Calculated properties

(10-10)-oriented NiAs-type CrTe surface (space group P63/mmc, no. 194), 7.1 Å slab | DFT-PBE (remark: doubtful) | density of states within about 0.2 eV of the Fermi energy: 0.313 states/eV per atom | spin polarization around the Fermi energy: 75.97 %
yttrium iron nickel silicide (YFeNiSi2) (space group I-4m2, no. 119), (100)-oriented surface, 7.7 Å slab | DFT-PBE (remark: doubtful) | work function φ: 4.18 eV
TiGeSi (space group C2/c), (010) surface, 8.3 Å film | DFT (LDA) | surface energy σ: 1.77 J/m²
(001)-oriented Pt2Mo-type Ni2V surface, 3.8 Å slab | DFT-PBEsol | mean NN distance: 2.497 Å | film thickness (nucleus to nucleus): 2.533 Å | minimum interatomic distance: 2.497 Å
(11-20)-oriented ordered Ta0.5Nb0.5N surface (space group P-6m2, no. 187), 5.9 Å slab | PET-OMat-S (machine-learned potential) | surface energy σ: 2.18 J/m²
Zr3Se2S4, 2D slab | DFT (LDA) | CBM depth below vacuum: 5.41 eV
(001)-oriented B1 RbF surface, 8.6 Å slab | DFT-r2SCAN | surface energy σ: 0.19 J/m²
(110)-oriented intermetallic CoCu2 surface (space group C2/m, no. 12), 4.7 Å slab | DFT-r2SCAN | work function φ: 4.21 eV
LiInTe2 (space group P3m1) | PET-OMat-S (machine-learned potential) | elastic tensor component C44: 6.10 GPa | VRH Poisson's ratio: 0.313 | longitudinal wave velocity of the polycrystalline aggregate: 2.661 km/s | shear sound speed (polycrystalline): 1.388 km/s | ΘD (elastic): 142.6 K
Li2O (space group Fm-3m) | DFT-PBEsol | V/N: 8.4 Å³ per atom [expt.: volume 8.18 Å³/atom (diffraction)]
molybdenum carbide (Mo6C5) (space group C2/m, no. 12), (110)-oriented surface, 8.9 Å slab | DFT-PBE | surface energy σ: 1.80 J/m²
hafnium zirconium tin sulfide (Hf2Zr2SnS10) (space group P-3m1, no. 164), neutral zirconium-on-hafnium antisite defect, 45-atom supercell, elemental reference states | DFT (LDA) (remark: doubtful: it includes the strain energy of another functional's geometry) | energy of formation: -0.01 eV
MgV2O6 (space group C2/m), (010) surface, 6.9 Å film | DFT-PBE | E_vac − E_VBM: 7.53 eV
Ga3AsSb2 (space group P3m1, no. 156), tin on the antimony site (site 1 of 2), +3% biaxial strain in the (0001) plane (cubic {111}), 1 in 8 substituted | PBE+D3(BJ) | density of states within about 0.4 eV of the Fermi energy: 0.146 states/eV per atom
intermetallic Li3Ga2 (space group R-3m, no. 166) | PET-OMAD-S (machine-learned potential) | ΔEf: -0.34 eV per atom
Au2InGa2 (space group P63/mmc), (0001) surface, 19.7 Å film | DFT-PBE | work function φ: 4.03 eV